Computed values

With DFT-HSE06, we obtain for LiCa4TaNb2O12 (#139) a mean atomic volume of 12 Å³/atom.

With DFT-PBEsol, we obtain for Ga3As2Sb (#71) a mean atomic volume of 20 Å³/atom.

With DFT-HSE06, we obtain for ordered Cd0.25Zn0.75Se0.75Te0.25 (#160) a mean atomic volume of 26 Å³/atom.

Calculations on monoclinic BaBiO3 (#12) (+3% uniaxial strain parallel to [001]) with DFT (LDA) yield a mean atomic volume of 16 Å³/atom. Experimentally, unstrained BaBiO3 (C2/m) has a volume of 16.42 Å³/atom (diffraction).

Calculations on ordered Li4Sn0.5Si0.5O4 (#38) with DFT-r2SCAN yield a mean atomic volume of 10 Å³/atom.

Calculations on MoAl5 (#150) with HSE12s yield a mean atomic volume of 15 Å³/atom. In experiments on it, the volume is 15.45 Å³/atom (diffraction).

Calculations on Si2CGe (#8) ((001)-plane biaxial strain: +1.5%) with DFT-PBEsol yield a mean atomic volume of 15 Å³/atom.

With optB86b-vdW, we obtain for CoNi (#221) a mean atomic volume of 11 Å³/atom.

With DFT-PBEsol, we obtain for Mg2Sc2Pd3Pt9 (#42) a mean atomic volume of 15 Å³/atom.

With DFT-r2SCAN, we obtain for AlGa4NP4 (#160) a mean atomic volume of 18 Å³/atom.

With PET-OMat-S (machine-learned potential), we obtain for C15 NpIr2 a mean atomic volume of 18 Å³/atom. In the lab, it shows a volume of 17.64 Å³/atom (diffraction).

Calculations on Pd7Ge3Si (#187) with DFT-HSE06 yield a mean atomic volume of 15 Å³/atom.

Calculations on TiCu2Al (P4/mmm) (P4/mmm order with 67% unlike pairs) with SevenNet-l3i5 (machine-learned potential) yield a mean atomic volume of 14 Å³/atom. Experiment gives TiCu2Al (Fm-3m) a volume of 13.66 Å³/atom (diffraction).

Calculations on Pb3Ti2O5F4 (I4/mmm) (at 4 GPa) with MACE-MPA-0+D3(BJ) (machine-learned potential) yield a mean atomic volume of 13 Å³/atom.

Calculations on ScB3N4 (P-43m) with AM05 yield a mean atomic volume of 8 Å³/atom.

With DFT-r2SCAN, we obtain for CdSrCrSnO6 (#216) a mean atomic volume of 12 Å³/atom.

Calculations on SrCd2N2 (P-3m1) with WC yield a mean atomic volume of 16 Å³/atom.

With DFT-HSE06, we obtain for Ba2Cu2Te2Se (#12) a mean atomic volume of 33 Å³/atom.

Calculations on Na3SbO4 (P-43n) with DFT-PBEsol yield a mean atomic volume of 15 Å³/atom. Experiment gives Na3SbO4 (P2/c) a volume of 12.21 Å³/atom (diffraction).

With DFT-PBEsol, we obtain for ScAl2Ga6 (#191) a mean atomic volume of 17 Å³/atom.

With CHGNet 0.3.0 (machine-learned potential), we obtain for MnSe (#194) (remark: not the ground state; doubtful: it relaxed to a cell whose proportions differ from the given one's by over 8%) a mean atomic volume of 20 Å³/atom. Measurements on MnSe (P63mc) find a volume of 24.70 Å³/atom (diffraction).

Calculations on L12 Ni3Si ((110)-plane biaxial strain: +1%) with DFT-r2SCAN yield a mean atomic volume of 11 Å³/atom.

Calculations on Mn2IrO4 (#10) with DFT-HSE06 yield a mean atomic volume of 11 Å³/atom.

Calculations on Ga2Al5As4Sb3 (#160) with PET-OMat-S (machine-learned potential) yield a mean atomic volume of 26 Å³/atom.